DFT results

BaLa4O13Si3 (P2_1/m), (20-1) surface plane
functional: r²SCAN
surface energy: 1.07 J/m2

SrNi2Sb4 (I4/mmm)
functional: r²SCAN
bulk modulus: 60 GPa

potassium ditelluride (Pbam)
functional: r2SCAN+rVV10 with independent particles and HSE06's gap, where absorption reaches 1 per μm
remark: by direct transitions alone, 0.69 eV above the indirect gap
photon energy at which absorption reaches 1 per μm: 1.63 eV

C10Cs6K4Pd3Pt2 (Cm)
functional: r²SCAN
bulk modulus: 34 GPa

CHf2N (P4/mmm)
functional: r²SCAN
spin polarisation of the current, negative for the minority spin: 0.00 %
lowest plasma frequency of any direction: 6.41 eV
highest plasma frequency of any direction: 6.85 eV
resistivity times mean free path: 11.3 10⁻¹⁶ Ω m²
resistivity times mean free path, along the best axis: 10.7 10⁻¹⁶ Ω m²
resistivity times mean free path, along the worst axis: 11.6 10⁻¹⁶ Ω m²

GeMg2O6Ti (R3), temperature: 300
functional: Boltzmann equation in the hybrid HSE06
mean lattice thermal conductivity at 300 K by the Boltzmann equation in HSE06: 10.17 W/(m K)
lattice thermal conductivity in HSE06 at 300 K in the worst direction: 9.50 W/(m K)
ratio of the best direction's lattice thermal conductivity to the worst's at 300 K by the Boltzmann equation in HSE06: 1.10
mean width of the phonons, as a share of their frequency, at 300 K by the Boltzmann equation in HSE06: 1.88 %
share of the lattice thermal conductivity that is tunnelling between modes at 300 K by the Boltzmann equation in HSE06: 4.80 %

BaLaFeO4 (I4mm)
functional: r2SCAN+U
formation energy: -2.85 eV/atom

Ge4O4Se6Si (I-4)
functional: r²SCAN
volume: 28.7 Å³/atom

LaTaO4 (Pbca)
functional: r2SCANh
volume: 13.8 Å³/atom
measured: volume 13.66 Å³/atom (diffraction)

sodium cuprate(III) (Amm2)
functional: r2SCAN+U
bulk modulus: 78 GPa

CsF3Kr (Cmmm), wavelength: 193
functional: HSE
birefringence at 193 nm on HSE06's bands: 0.254

NiSSc2 (Cmcm)
functional: r²SCAN
root-mean-square Fermi velocity: 3.05 10⁵ m/s
plasma frequency along a: 3.73 eV
plasma frequency along b: 1.54 eV
plasma frequency along c: 4.01 eV